compound, space group, system, theory, remark, result, measured
MnWCoNi, Fmmm, -, optB86b-vdW, -, N(E_F) 1.337 states/eV per atom, -
rhombohedral ordered ZnSn0.5Ge0.5O3, No. 146, -, DFT-LDA, doubtful: it includes the strain energy of another functional's geometry, formation energy from the elements -1.89 eV/atom, -
orthorhombic ordered Hf0.25Ti0.75O2, No. 65, -, HSE, -, calculated minimum direct band gap 3.675 eV, -
hexagonal ordered W0.25Mo0.75N, No. 186, -, LDA (VWN), -, DOS near E_F (about ±0.4 eV) 0.405 states/eV per atom, -
rhombohedral KNbO3, R3m, -, GW (G0W0 from PBEsol), -, calculated bandgap energy 3.53 eV, -
ordered W0.5Mo0.5S2, -, "2D form, +2% uniaxial strain along a shortest lattice vector", AM05, -, ionization energy 5.79 eV, -
orthorhombic TlMn2O4, No. 62, -, PBE+U, -, volume per atom 13.6 Å³ per atom, -
defect chalcopyrite Ga2ZnSe4, -, +1% biaxial strain in the (001) plane, GGA-PBEsol, -, ε(0) 11.0, -
orthorhombic ordered Hf0.25Ti0.75Si2, No. 21, -, r²SCAN, -, DOS near E_F (about ±0.4 eV) 0.311 states/eV per atom, -
orthorhombic SnMgO2, No. 74, "-3.6% uniaxial strain along [010], other dimensions held", r²SCAN+D3(BJ), doubtful, directionally averaged hole effective mass (harmonic mean) 0.429 m_e, -
rock-salt RbBr, Fm-3m, -, HSE, -, calculated bandgap energy 5.33 eV, band gap 7.4 eV (rocksalt)
HfZrSnS6, P3m1, -, PBE+D3(BJ), -, m_e* 0.54 m_e, -
cinnabar-type HgSe, -, +3% biaxial strain in the (10-10) plane, GGA-PBEsol, -, wavenumber of the lowest-lying optical phonon at the Brillouin zone centre (negative if imaginary) 22.45 1/cm, -
Al2CoCu, P4/mmm, "+2.4% uniaxial strain along [110], other dimensions held", GGA-PBEsol, without LO-TO splitting, highest-frequency Γ mode without LO–TO splitting 354 1/cm, -
trigonal ordered W0.5Mo0.5B2, No. 164, -, GGA-PBEsol, -, a 3.002 angstrom; lattice constant c 27.84 angstrom; calculated density 9.878 g/cm3; mean NN distance 1.932 angstrom; d_min(B–first shell) 1.733 angstrom; maximum distance from B to its first-shell neighbors 1.851 angstrom, -
monoclinic ordered Sn0.25Ge0.25Si0.5O2, No. 6, -2% biaxial strain in the (001) plane, MACE-MPA-0 (machine-learned potential), -, volume per atom 9.4 Å³ per atom, -
trigonal ordered InTe0.25Se0.5S0.25, No. 156, -, PBE+D3, doubtful: it includes the strain energy of another functional's geometry, formation energy from the elements -0.47 eV/atom, -
wurtzite BeSe, P63mc, -, r²SCAN, -, Hill shear modulus 55.59 GPa; E_Hill 135.3 GPa; C11 159.6 GPa; C12 46.57 GPa; C13 29.78 GPa, -
tetragonal AlSc2YN4, No. 139, +3% uniaxial strain along [100], PET-OMat-S (machine-learned potential), -, volume per atom 12.0 Å³ per atom, -
rhombohedral MnCdSSe, No. 160, -, MACE-MPA-0 (machine-learned potential), not the ground state, volume per atom 20.8 Å³ per atom, -
pyrochlore Y2Ge2O7, No. 227, -, MACE-MPA-0 (machine-learned potential), -, volume per atom 11.5 Å³ per atom, Y2Ge2O7 (P41212): volume 13.02 Å³/atom (diffraction)
hexagonal InTe, No. 194, -, PET-OMat-S+D3(BJ) (machine-learned potential), -, C44 9.38 GPa; ν_H 0.279, -
tetragonal TaScPb2O6, No. 123, -, SevenNet-0 (machine-learned potential), -, wavenumber of the lowest-lying optical phonon at the Brillouin zone centre (negative if imaginary) -154.4 1/cm, -
TiWO5, Pmn21, +1% biaxial strain in the (001) plane, MACE-MPA-0 (machine-learned potential), -, E(ε) − E(0) 2.286 meV/atom; mean in-plane stress σ_∥ (positive = tensile) 2.563 GPa, -
rhombohedral B4NPSb2, No. 160, at 1 GPa, GGA-PBEsol, -, volume per atom 13.3 Å³ per atom, -
hexagonal ordered Hf0.5Zr0.5N, No. 187, -, GGA-PBE, -, volume per atom 11.9 Å³ per atom, -
trigonal PtS2, No. 164, -1.6% uniaxial strain along [1-100], PBE+D3(BJ), -, a 3.540 angstrom; lattice constant c 4.717 angstrom; calculated density 8.322 g/cm3; mean NN distance 2.381 angstrom; d_min(Pt–first shell) 2.381 angstrom; maximum distance from Pt to its first-shell neighbors 2.391 angstrom, "unstrained PtS2 (CdI2 type (C6), P-3m1): a = 3.54, c = 5.02 Å; unstrained PtS2 (hexagonal, P-3m1): density 7.66 g/cm³ (powder)"
NbVO4, I41md, -4.5% uniaxial strain along [001], r²SCAN, -, magnetic moment 0.33 Bohr magnetons per atom, -
monoclinic GeC2O6, No. 5, -, GGA-PBEsol, -, directionally averaged hole effective mass (harmonic mean) 2.012 m_e, -
orthorhombic ordered Mg0.5Hg0.5Se0.25Te0.75, No. 42, -, PET-OMAD-S (machine-learned potential), -, wavenumber of the lowest-lying optical phonon at the Brillouin zone centre (negative if imaginary) 14.79 1/cm, -
cubic NiRb2F6, No. 225, +3% biaxial strain in the (001) plane, PET-OMat-S+D3(BJ) (machine-learned potential), -, E(ε) − E(0) 2.843 meV/atom; mean in-plane stress σ_∥ (positive = tensile) 0.878 GPa, -
HfWO5, Pmc21, on the lattice of TiWO5, revTPSS, doubtful, directionally averaged hole effective mass (harmonic mean) 4.446 m_e, -